Within r²SCAN, LaPdHgGa2 [I-4m2] is found to have a mean atomic volume of 21.0 A^3/atom.
Within r²SCAN, Al3GaSbAs3 [Pmm2, #25] is found to have a mean atomic volume of 24.3 A^3/atom.
B2 RuTi [Pm-3m, #221] (ε_[111] = -4.5%, uniaxial) was studied in GGA-PBEsol, where its mean atomic volume equals 13.9 A^3/atom. In the lab, unstrained RuTi (Pm-3m) shows a volume of 14.47 Å³/atom (diffraction).
LaNiSn [P63/mmc] was studied in r²SCAN (remark: doubtful: it relaxed to a cell whose proportions differ from the given one's by over 8%), where its mean atomic volume equals 24.5 A^3/atom.
Within r²SCAN, Cd3Pb2S3Te2 [R3m, #160] is found to have a mean atomic volume of 32.6 A^3/atom.
TiMnPt2 intermetallic [I4/mmm, #139] was studied in r2SCAN+rVV10, where its mean atomic volume equals 14.8 A^3/atom.
Within optB88-vdW, lithium copper aluminum telluride (LiCuAl2Te4) [I-4, #82] is found to have a mean atomic volume of 29.1 A^3/atom.
BaMgZnAl intermetallic [F-43m, #216] (at p = 1.5 GPa) was studied in GGA-PBEsol, where its mean atomic volume equals 24.0 A^3/atom.
TlAgSiSe4 [I-4, #82] was studied in HSE, where its mean atomic volume equals 26.7 A^3/atom.
MoPd4 intermetallic [R-3m, #166] (ε_biax = -0.75% in the (0001) plane) was studied in GGA-PBEsol, where its mean atomic volume equals 14.5 A^3/atom.
Ti6AgSn2 intermetallic [P-62m, #189] was studied in r2SCAN+SOC, where its mean atomic volume equals 18.4 A^3/atom.
Within r²SCAN, ruthenium oxide (RuO2) [P4_2/mnm, #136] is found to have a mean atomic volume of 10.4 A^3/atom. In the lab, RuO2 (P42/mnm) shows a volume of 10.46 Å³/atom (diffraction).
Within HSE06+D3, AlSCl [P3m1, #156] (ε_[1-100] = +0.5%, uniaxial) is found to have a mean atomic volume of 24.0 A^3/atom.
LaFBr2 [P6_3/mmc, #194] (ε_[11-20] = +1.5%, uniaxial) was studied in LDA, where its mean atomic volume equals 25.2 A^3/atom.
Within HSE, ZrCrN [P4/nmm] is found to have a mean atomic volume of 12.0 A^3/atom.
Ga2In2AsSb3 [Pmm2, #25] was studied in HSE, where its mean atomic volume equals 30.3 A^3/atom.
Within sX-LDA, lithium lead fluoride (Li2PbF6) [P-31m, #162] is found to have a mean atomic volume of 10.2 A^3/atom.
Within rVV10, AlSeCl7 [P1, #1] (at p = 6 GPa) is found to have a mean atomic volume of 21.6 A^3/atom. Measurements on AlSeCl7 (P1) at ambient pressure find a volume of 28.02 Å³/atom (diffraction).
Within r²SCAN, Sn5Si3 [Amm2] is found to have a mean atomic volume of 29.0 A^3/atom.
Within rVV10, zirconium fluoride (ZrF2) [R3m, #160] is found to have a mean atomic volume of 14.1 A^3/atom.
Ta2Mo2CN [Imm2] was studied in r²SCAN, where its mean atomic volume equals 12.7 A^3/atom.
Within SevenNet-0 (machine-learned potential), InMgBr2Cl [P4/mmm, #123] (ε_[110] = +3%, uniaxial) is found to have a mean atomic volume of 29.0 A^3/atom.
GaAlB2N4 [Amm2] (-2.25% biaxial strain in the (001) plane) was studied in GGA-PBEsol, where its mean atomic volume equals 8.0 A^3/atom.
sodium strontium lead iodide (Na2SrPbI6) [R3, #146] was studied in GGA-PBEsol, where its mean atomic volume equals 40.6 A^3/atom.